hybrid DFT (HSE06) gives AgBC4N4 in P-43m (3 GPa) a volume of 18 Å³/atom.
HSE06+D3(BJ) predicts that C22H12N2O2S in P-1 (remark: doubtful) has a mean electron effective mass of 5.26 m_e.
DFT-PBEsol predicts that Fe8P2Sb5As in Cm (remark: doubtful) has a density of states within about 0.4 eV of the Fermi level of 0.811 states/eV per atom, a spin polarisation near the Fermi level of -14.99 % and a largest spin moment on one atom of 0.887 μB.
DFT-PBEsol gives inverse spinel Fe2MgO4 in Imma a density of states within about 0.4 eV of the Fermi level of 0.243 states/eV per atom, a spin polarisation near the Fermi level of 3.75 %, a shear modulus (Hill average) of 70.12 GPa, a Young's modulus (Hill average) of 184.2 GPa, a largest spin moment on one atom of 3.359 μB and a Poisson's ratio (Hill average) of 0.313. Measurements on Fe2MgO4 (alloy, Fd-3m) find a shear modulus of 80.1 GPa (ultrasonics at 300 MPa). Measurements on Fe2MgO4 (spinel, Fd-3m) find an ordered moment of 2.48 μB (for Fe, Fe3+ on octahedral B site, 14 mol% Mg on A sites, neutron diffraction).
PET-OMat-S (machine-learned potential) predicts that NiAg2W3 in P4/mmm has a formation energy of 0.5 eV/atom.
GW (G0W0 from HSE06) predicts that In2HfSiO7 in Cm has a calculated band gap of 5.2 eV.
DFT-PBEsol predicts that ZnPtHfMg in P42/mmc (remark: without LO-TO splitting) has a highest zone-center phonon frequency of 277 cm-1.
MACE-MPA-0 (machine-learned potential) gives MoZr4N3 in P63/mmc a formation energy of -1.2 eV/atom.
r²SCAN+D3(BJ) gives FeCl2F6 in R-3 (6 GPa) a density of states within about 0.2 eV of the Fermi level of 0.549 states/eV per atom, a spin polarisation near the Fermi level of 99.97 % and a largest spin moment on one atom of 2.428 μB.
DFT (LDA) gives Co2Ag2In3Sb3 in P3m1 (remark: doubtful: it includes the strain energy of another functional's geometry) a formation energy of 0.0 eV/atom.
DFT (LDA) gives CoAu2MgC in P4/mmm (same cell size and shape as MgRh2CoC) a density of states within about 0.2 eV of the Fermi level of 0.616 states/eV per atom and a largest spin moment on one atom of 0.000 μB.
optB88-vdW gives Cs2SeI6 in Fm-3m (remark: doubtful: it includes the strain energy of another functional's geometry) a formation energy of -1.1 eV/atom.